{"formula": "Ti3MnB8", "sg": "P6/mmm", "xc": "DFT-r2SCAN", "volume [Å³/atom]": 8.3}
{"formula": "rhombohedral RuK4F6", "sg": "R-3c", "xc": "DFT-r2SCAN", "volume [Å³/atom]": 16.5}
{"formula": "Mn4B4H", "sg": "Pmm2", "xc": "DFT-r2SCAN", "volume [Å³/atom]": 7.8}
{"formula": "cubic Sn2Ag3Ge3P6", "sg": "I-43m", "xc": "DFT-r2SCAN", "volume [Å³/atom]": 20.9, "measured": "volume 20.26 Å³/atom (diffraction)"}
{"formula": "tetragonal Nb4InO5F", "sg": "P4/mmm", "xc": "DFT-r2SCAN", "volume [Å³/atom]": 13.4}
{"formula": "tetragonal AuCo3Fe8", "sg": "P4/nmm", "xc": "DFT-r2SCAN", "volume [Å³/atom]": 12.1}
{"formula": "orthorhombic CdZn2C3N6", "sg": "F222", "xc": "r2SCAN+rVV10", "volume [Å³/atom]": 13.9}
{"formula": "monoclinic Pt3Tl2Sb2O12", "sg": "C2/m", "xc": "r2SCAN+rVV10", "volume [Å³/atom]": 16.2}
{"formula": "LiGa2", "sg": "P63/mmc", "xc": "DFT-r2SCAN", "volume [Å³/atom]": 17.0}
{"formula": "trigonal W2Se7", "sg": "P3", "xc": "HSE06+D3", "volume [Å³/atom]": 21.6}
{"formula": "trigonal CdSiTe3", "sg": "P-31m", "xc": "r2SCAN+D3", "volume [Å³/atom]": 29.5}
{"formula": "K2Ge2TaNbO10", "sg": "P-1", "xc": "DFT-r2SCAN", "volume [Å³/atom]": 13.5}